Calculated properties

DFT (PBEsol) predicts that TiPdSi$_2$ (titanium palladium silicide) (P4/mmm, #123) (ε$_{biax}$ = +1% in the (001) plane) has a DOS within ~0.2 eV of E$_F$ of 0.474 states/eV per atom, a mean Fermi velocity ⟨v$_F$⟩ of 4.300 10⁵ m/s, a strain energy of 1.877 meV per atom and a mean in-plane stress σ$_∥$ (positive = tensile) of 2.008 GPa.
RPA@r²SCAN predicts that V$_3$MoN$_2$ (vanadium molybdenum nitride) (P3m1, #156) has a ΔE$_f$ of -0.7 eV per atom.
SOGGA11 predicts that Mg$_2$AgAlS$_4$ (magnesium silver aluminum sulfide) (Aem2, #39) has an energy per atom referenced to the I$\bar{4}$2m atomic arrangement of 24.86 meV per atom.
DFT (PBEsol) gives BaLaP2O8 (P-3m1) a lowest q = 0 optical phonon frequency ν$_{opt}$ (minus sign if imaginary) of -42.70 cm-1.
PET-OMat-S (machine-learned potential) predicts that the Fe-Pt-Ni compound Fe$_5$Pt$_6$Ni (Cmmm, #65) has a ΔE$_f$ of -0.2 eV per atom.
r2SCAN meta-GGA gives Zr3Ir2PdGaAl2 (Amm2) an atomic volume of 17 Å^3/atom.
SevenNet-l3i5 (machine-learned potential) gives the Fe-Co-Mn-Ni compound FeCoMnNi (P2/m, #10) (remark: not the ground state) a G$_{Hill}$ of 87.34 GPa, a Hill Young's modulus E$_H$ of 223.7 GPa, a ν (Hill average) of 0.281, a longitudinal wave speed c$_L$ in a polycrystal of 5.794 km s⁻¹, a transverse wave speed c$_T$ in a polycrystalline solid of 3.200 km s⁻¹ and a θ$_D$^el of 475.7 K. Experimentally, FeCoMnNi (Fm-3m) has a shear modulus of 77 GPa (polycrystal) and a Poisson's ratio of 0.22 (polycrystal).
Stillinger-Weber (force field) gives Cd$_4$HgS$_4$Te (Cm, #8) (ε$_{biax}$ = +1.6% in the (001) plane) an atomic volume of 27 Å^3/atom.
PET-OMat-S (machine-learned potential) predicts that AgAl$_3$Bi$_2$Se$_2$ (silver aluminum bismuth selenide) (P$\bar{4}$m2, #115) has a lowest q = 0 optical phonon frequency ν$_{opt}$ (minus sign if imaginary) of 34.35 cm-1.
DFT (PBEsol) predicts that SrPbSn2O6 (I-42m) (+3% biaxial strain in the (100) plane) (remark: doubtful: two programs disagree under PBEsol) has a strain energy of 18.61 meV per atom.
DFT (PBEsol) predicts that Pb$_3$Si$_{13}$ (lead silicide) (R3m, #160) (at 6 GPa) has a DOS within ~0.4 eV of E$_F$ of 0.181 states/eV per atom.
DFT (PBEsol) gives Sr$_2$CoGe (strontium cobalt germanide) (R3m, #160) (constrained to the Sr$_2$IrGe lattice) (remark: doubtful) a mean Fermi velocity ⟨v$_F$⟩ of 2.775 10⁵ m/s.
DFT (PBEsol) predicts that AgTlVF$_6$ (silver thallium vanadium fluoride) (F$\bar{4}$3m, #216) has an atomic volume of 17 Å^3/atom.
r2SCAN meta-GGA gives ZrNiSi$_2$ (zirconium nickel silicide) (Cmcm, #63) a DOS within ~0.2 eV of E$_F$ of 0.198 states/eV per atom, a G$_{Hill}$ of 78.62 GPa, a Hill Young's modulus E$_H$ of 204.2 GPa, a ν (Hill average) of 0.299, a longitudinal wave speed c$_L$ in a polycrystal of 6.822 km s⁻¹ and a transverse wave speed c$_T$ in a polycrystalline solid of 3.654 km s⁻¹.
DFT (PBEsol) predicts that the Ta-Co-Ni-Ti compound TaCoNiTi (F$\bar{4}$3m, #216) has a DOS within ~0.2 eV of E$_F$ of 1.234 states/eV per atom, a mean Fermi velocity ⟨v$_F$⟩ of 2.917 10⁵ m/s, an electron spin polarization in an energy window around E$_F$ of 9.29 %, a G$_{Hill}$ of 11.95 GPa, a Hill Young's modulus E$_H$ of 35.17 GPa and a second-order elastic constant C$_{11}$ of 204.0 GPa.
GLLB-SC gives ZrPt$_2$S$_6$ (zirconium platinum sulfide) (C2/m, #12) an electron effective mass of 0.89 m0.
optB86b-vdW gives the Pt-Ag-Au compound Pt$_8$AgAu (P2/m, #10) a calculated energy band gap of 0.0 eV.
PET-MAD-S 1.6+D3(BJ) (machine-learned potential) gives molybdenum hexafluoride (P$\bar{3}$1m, #162) (at 0.5 GPa) an atomic volume of 13 Å^3/atom. When MoF6 (Pnma) at ambient pressure is measured, the volume is 14.21 Å³/atom (diffraction).
r2SCAN meta-GGA predicts that Fe4Pd3Ni (I4/mmm) has a DOS within ~0.2 eV of E$_F$ of 0.574 states/eV per atom, an electron spin polarization in an energy window around E$_F$ of -55.46 % and a largest local spin magnetic moment μ$_{spin}$ of 3.088 Bohr magnetons.
PBEsol+DMFT predicts that Sr$_2$WTiO$_6$ (strontium tungsten titanium oxide) (C2/m, #12) has a long-time d-shell moment in the paramagnet (maximum over sites) of 0.101 Bohr magnetons, an instantaneous d-shell moment (maximum over sites) of 1.304 Bohr magnetons and a quasiparticle mass renormalisation of 1.061.
HLE17 predicts that Nb$_2$S$_5$ (niobium sulfide) (Pmma, #51) has a DOS within ~0.4 eV of E$_F$ of 0.558 states/eV per atom.
DFT-LDA predicts that Bi$_2$GeO$_5$ (Cmc2$_1$, #36) (remark: doubtful: it includes the strain energy of another functional's geometry) has a ΔE$_f$ of -1.7 eV per atom.
r2SCAN meta-GGA predicts that perovskite cesium calcium hydride (Pm$\bar{3}$m, #221) has a calculated minimum direct band gap of 3.633 eV.
rev-vdW-DF2 gives AgInSb (silver indium antimonide) (I4mm, #107) (remark: doubtful: it includes the strain energy of another functional's geometry) a ΔE$_f$ of 0.1 eV per atom.